La<sub>4</sub>Pb<sub>3</sub>SiO<sub>4</sub> [I4mm]
functional: r2SCAN
compression modulus: 64 GPa

K2AlGaTe4 [I-42m]
functional: LDA
compression modulus: 25 GPa

CoCuAl<sub>2</sub> [Pmc2<sub>1</sub>]
functional: PET-OMat-S (machine-learned potential)
compression modulus: 132 GPa

WB4 [P63/mmc]
functional: PET-OMAD-S (machine-learned potential)
compression modulus: 270 GPa
experimental value: WB4 (hexagonal hP10, P63/mmc): bulk modulus 262.5 GPa (single crystal, 295 K, single-crystal X-ray diffraction under pressure to 54 GPa)